Calculated properties

| compound | space group | case | theory | cell volume per atom [Å^3/atom] | experiment |
|---|---|---|---|---|---|
| ReO3-type WO$_{3}$ | - | +1% biaxial strain in the (001) plane | PBE | 14 | unstrained WO3 (P21/c): volume = 13.22 Å³/atom (diffraction) |
| rutile HfO$_{2}$ | - | - | PBEsol | 12 | HfO2 (P21/c): volume = 11.53 Å³/atom (diffraction) |
| monoclinic K$_{2}$AuF$_{4}$ (potassium gold fluoride) | C2/m, monoclinic | started as C2/m | SevenNet-0 (machine-learned potential) | 19 | - |
| YPb3 | Pm-3m | - | AM05 | 28 | volume = 28.05 Å³/atom (diffraction) |
| CdO | Fm-3m | - | PBE | 14 | volume = 12.95 Å³/atom (diffraction) |
| monoclinic In$_{6}$P$_{5}$As | Cm, monoclinic | - | PBEsol | 26 | - |
| 2H-BaMnO3 | P63/mmc | -0.75% biaxial strain in the (0001) plane | PBEsol | 13 | unstrained BaMnO3 (P63/mmc): volume = 13.54 Å³/atom (diffraction) |
| orthorhombic ZrTi$_{2}$N$_{3}$ (zirconium titanium nitride) | Immm, orthorhombic | -1% biaxial strain in the (001) plane | MACE-MPA-0 (machine-learned potential) | 10 | - |
| GeSi3O8 | Pmmm | at 5 GPa | LDA | 8 | - |
| orthorhombic GeSiC | Imm2, orthorhombic | - | PBEsol | 14 | - |
| monoclinic ordered Ge$_{0.5}$Si$_{1.5}$C$_{3}$ | Cm, monoclinic | -1.2% biaxial strain in the (010) plane | PBE | 10 | - |
| Ga3Al3N4As2 | Pmm2 | +1% uniaxial strain along [010] | r²SCAN | 14 | - |
| monoclinic Nb$_{2}$WTiO$_{8}$ (niobium tungsten titanium oxide) | Pm, monoclinic | +1.6% biaxial strain in the (001) plane | PBE | 12 | - |
| tetragonal TiSi$_{4}$C$_{5}$ | I$\bar{4}$m2, tetragonal | - | r²SCAN | 11 | - |
| alpha-CsPbI3 | Pm-3m | at 1 GPa | PBEsol | 47 | CsPbI3 (Pnma) at ambient pressure: volume = 44.51 Å³/atom (295 K, diffraction) |
| rhombohedral VSTe | R3m, rhombohedral | at 2 GPa | PBE+D3(BJ) | 19 | - |
| trigonal GeBiSb$_{3}$Se$_{7}$ | P3m1, trigonal | - | rev-vdW-DF2 | 27 | - |
| rhombohedral KLiTa$_{2}$O$_{6}$ (potassium lithium tantalum oxide) | R32, rhombohedral | - | PBEsol | 12 | - |
| trigonal W$_{2}$Re$_{2}$S$_{3}$Se$_{5}$ | P3m1, trigonal | - | PBE+D3(BJ) | 19 | - |
| orthorhombic SrCa$_{3}$Zn$_{2}$As$_{4}$ (strontium calcium zinc arsenide) | Amm2, orthorhombic | - | r²SCAN | 29 | - |
| tetragonal Ba$_{2}$ZrTiO$_{6}$ (barium zirconium titanium oxide) | P4/mmm, tetragonal | -0.8% biaxial strain in the (100) plane | rigid-ion Morse (force field) | 14 | - |
| Cd3P2 | P-3m1 | - | PBEsol | 21 | Cd3P2 (Pn-3m): volume = 22.25 Å³/atom (diffraction) |
| trigonal Al$_{3}$PAs$_{2}$ | P3m1, trigonal | -1.2% biaxial strain in the (0001) plane | PBEsol | 22 | - |
| rhombohedral Bi$_{2}$Sb$_{2}$S$_{3}$Se$_{3}$ | R3m, rhombohedral | at 3 GPa | optB88-vdW | 26 | - |
| rhombohedral Na$_{3}$Fe$_{3}$NiO$_{8}$ (sodium iron nickel oxide) | R$\bar{3}$m, rhombohedral | - | CHGNet 0.3.0 (machine-learned potential) | 11 | - |
| BaSrZr2O6 | Amm2 | +3% biaxial strain in the (001) plane | PBEsol | 15 | - |
| cubic Ba$_{2}$AsSbS$_{6}$ | Fm$\bar{3}$m, cubic | - | PET-OMat-S (machine-learned potential) | 25 | - |
| monoclinic AlGa$_{2}$P$_{3}$ (aluminum gallium phosphide) | Cc, monoclinic | - | PET-OMAD-S (machine-learned potential) | 20 | - |
| hexagonal Ba$_{2}$CuS$_{3}$ (barium copper sulfide) | P$\bar{6}$, hexagonal | - | PBE+D3(BJ) | 34 | - |
| cubic FeNi$_{2}$O$_{4}$ (iron nickel oxide) | Fd$\bar{3}$m, cubic | - | PBE+U | 10 | - |
| In7AlN8 | P-42m | - | PBE | 15 | - |
| rhombohedral Au-Sn compound Au$_{5}$Sn | R32, rhombohedral | -2.25% biaxial strain in the (0001) plane | PET-OMAD-S (machine-learned potential) | 18 | unstrained Au5Sn (R32): volume = 17.88 Å³/atom (diffraction) |